Calculated properties

crystal  symmetry  system  method  remark  result  measured
CoAgAl₂  P4/mmm, tetragonal  -1% biaxial strain in the (001) plane  WC  -  density of states within about 0.2 eV of the Fermi level 0.342 states/eV per atom; spin polarisation near the Fermi level 12.45 %; largest spin moment on one atom 0.486 μB  -
magnesiochromite (MgCr₂O₄)  -  at 5 GPa  PBE  -  shear modulus (Hill average) 72.05 GPa; Young's modulus (Hill average) 192.5 GPa; elastic constant C11 257.4 GPa; elastic constant C12 164.1 GPa; elastic constant C44 96.41 GPa; largest spin moment on one atom 2.841 μB  MgCr2O4 (Fd-3m) at ambient pressure: ordered moment 2.63 μB (for Cr, 4.2 K)
AuCuSn₂  Pnnm, orthorhombic  -  PBEsol  -  density of states within about 0.2 eV of the Fermi level 0.324 states/eV per atom  -
SbO₂  P4₂/mnm, tetragonal  -  PBE  doubtful: it includes the strain energy of another functional's geometry  energy relative to the C2/c structure 124.7 meV/atom  -
Ta3VO8  P2/m  +1% biaxial strain in the (001) plane  r²SCAN  doubtful  energy relative to the unstrained cell 1.460 meV/atom; mean in-plane stress, positive in tension 2.153 GPa  -
VWSSe₃  P3m1, trigonal  +2% biaxial strain in the (0001) plane  PBE+D3(BJ)  -  net moment 0.15 μB per atom  -
ScBiO₃  P6₃/mmc, hexagonal  -  MACE-MPA-0 (machine-learned potential)  -  volume 15.5 Å³ per atom  ScBiO3 (C2): volume 13.73 Å³/atom (diffraction)
h-BN  P63/mmc  -  LDA  -  mean electron mass 0.50 electron masses  -